DFT results

When RhAl₃ intermetallic in Cmcm is calculated with PBEsol, the average volume per atom is 15.1 A^3/atom.
We ran r2SCAN on rhombohedral perovskite AlLaO₃ and found that its average volume per atom is 10.9 A^3/atom. Experiment gives it a volume of 11.05 Å³/atom (diffraction).